perovskite BaZrS3 [Pnma] by MS2 => volume per atom 25.0 Å³/atom
Ta3N5 [Cmcm], on the r2SCAN structure by G0W0 from PBE => computed energy gap 2.05 eV
B2 HfCo [No. 221] by r2SCAN+rVV10 => volume per atom 15.7 Å³/atom; vs expt.: volume 15.84 Å³/atom (diffraction)
TiBe12 (titanium beryllide) [No. 139] by rev-vdW-DF2 => G_iso 135 GPa, isotropic modulus of elasticity E 299 GPa, orientation-averaged Poisson's ratio 0.109, elastic constant C11 354 GPa, elastic constant C12 0.8 GPa, elastic constant C13 34.0 GPa; vs expt.: shear modulus 128 GPa (D2b), Young's modulus 282 GPa (D2b), Poisson's ratio 0.099 (D2b)
Cs2AgVS4 [Fddd] by r2SCANh => volume per atom 31.7 Å³/atom; vs expt.: volume 30.87 Å³/atom (diffraction)
monoclinic thallium gallium diselenide [No. 15] by rev-vdW-DF2 (remark: it relaxed far from the starting structure) => unit-cell edge length a 10.837 angstrom, b-axis length 10.844 angstrom, c-axis length 15.761 angstrom, β 102.01 °; vs expt.: a = 10.772, b = 10.771, c = 15.636 Å (monoclinic layered, literature crystal structure, on the paper's own axes)
NH6AsO4 (ammonium dihydrogen arsenate) [No. 122] by r2SCAN+D3 (remark: of the electrons alone, at long wavelengths) => refractive index n 1.58, birefringence magnitude 0.0902; vs expt.: refractive index 1.58 (single crystal, at 550 nm, in the basal plane)
LiIO3 [P63] by revPBE (remark: of the electrons alone, at long wavelengths) => refractive index n 1.78, birefringence magnitude 0.148; vs expt.: refractive index 1.86 (single crystal), size of the birefringence 0.15 (α, single crystal, approximate, no - ne)